Compound, Space group, Case, Theory, Remark, Atomic volume [Å³/atom], observed
ordered SnS0.25Se0.75, Pm, -, LDA, -, 25.0, -
InGa2Al2P5, R3m, -, GFN1-xTB (tight binding), -, 22.6, -
InGaAlSb3, Imm2, -, LDA, -, 30.2, -
Ba2Ni5Ge4, C2/m, (010) plane strained biaxially by +1.6%, PET-OMat-S (machine-learned potential), -, 19.9, -
Nb2TiWO8, Cm, -, PET-OMat-S (machine-learned potential), -, 14.0, -
B2 TiCo, -, -, EAM (force field), -, 14.2, -
SrTl, Pm-3m, -, PBEsol, -, 32.6, volume 32.92 Å³/atom (diffraction)
B20 manganese monosilicide, -, -, PBE, -, 11.5, volume 11.82 Å³/atom (diffraction)
ScInAlN3, P3m1, uniaxial strain ε = -4.5% along [1-100], PET-OMAD-S (machine-learned potential), -, 10.4, -
ordered Hf0.5Zr0.5O2, P-4m2, uniaxial strain ε = +2% along [100], PET-OMAD-S (machine-learned potential), -, 11.1, -
Ta3CN2, Amm2, -1% biaxial strain in the (001) plane, MACE-MPA-0 (machine-learned potential), -, 11.5, -
BiFeO3, R3c, spins alternating (0001) planes, PBEsol, -, 12.2, BiFeO3 (R3c): volume 12.48 Å³/atom (diffraction)
Li2CoSnS4, Fmm2, -, PBEsol, -, 20.4, "Li2CoSnS4 (Pc): volume 21.15 Å³/atom (296 K, diffraction)"
silica, Pna2_1, -, BKS (force field), doubtful, 14.9, SiO2 (P3221): volume 12.54 Å³/atom (diffraction)
AuAg2Sn3, Cmmm, -, WC, -, 21.3, -
ZrGeSi2O8, Cmm2, -, AM05, -, 9.5, -
SnSi6C7, I-4m2, -2% biaxial strain in the (001) plane, PET-OMat-S (machine-learned potential), -, 10.9, -
Al2TeSe, R3m, -, LDA, -, 27.1, -
Rb2PtC2, P-3m1, -, r²SCAN, -, 26.3, volume 26.08 Å³/atom (diffraction)
NaBiHf2O6, Fm-3m, -, MACE-MPA-0 (machine-learned potential), -, 13.8, -
Mg2ZnO3, Immm, (010) plane strained biaxially by -2.4%, rigid-ion Morse (force field), -, 9.1, -
B3 zinc oxide, -, -, PBEsol+D3(BJ), -, 11.6, ZnO (P63mc): volume 11.80 Å³/atom (diffraction)
ordered Sn0.5Ge0.5C7, P-4m2, (001) plane strained biaxially by -1%, RPBE+D3, -, 7.6, -
AlB3As4, P-43m, -, RPBE+D3, -, 16.2, -
Lu2Ge2O5, P-3m1, at 8 gigapascals, SevenNet-l3i5 (machine-learned potential), -, 13.1, -
Mg2TiGeO6, R3, uniaxial strain ε = -0.5% along [0001], LDA, -, 9.7, -
ordered Ga0.5In0.5Sb, P3m1, (0001) plane strained biaxially by -1%, PET-OMat-S (machine-learned potential), -, 32.9, -
gamma′-trinickel aluminide, -, -, EAM (force field), -, 12.1, -
Ta2MoReS8, Cm, (100) plane strained biaxially by -1.2%, r²SCAN+D3(BJ), -, 18.1, -
magnesium titanate, P4mm, at 10 gigapascals, PET-OMAD-S (machine-learned potential), -, 10.9, MgTiO3 (R-3) at ambient pressure: volume 10.25 Å³/atom (diffraction)
ordered MoS1.5Se0.5, P2_1/m, -, LDA, -, 17.7, -
Ta5N6, P63/mcm, +1.5% biaxial strain in the (10-10) plane, MACE-MPA-0 (machine-learned potential), -, 11.4, unstrained Ta5N6 (P63/mcm): volume 10.92 Å³/atom (diffraction)